Simulation summary

trigonal Ta<sub>2</sub>WMo<sub>2</sub>C<sub>5</sub> in P3m1 / optPBE-vdW / volume 11.0 Å³/atom
beta-erbium dihydride, biaxial ε<sub>∥</sub> = +1%, (110) plane / r2SCAN / volume 11.6 Å³/atom [measured: unstrained ErH2 (Fm-3m): volume 11.20 Å³/atom (diffraction)]
MgZn5Se4Te2 in P3m1 / mTASK / electron effective mass 0.21 m_e
tetragonal W<sub>8</sub>SiGe<sub>3</sub> in P422 / MACE-MPA-0 (machine-learned potential) / shear modulus (Hill average) 98.73 GPa / Young's modulus (Hill average) 269.9 GPa / elastic constant C11 488.9 GPa / elastic constant C12 301.3 GPa / elastic constant C13 259.7 GPa / elastic constant C33 439.1 GPa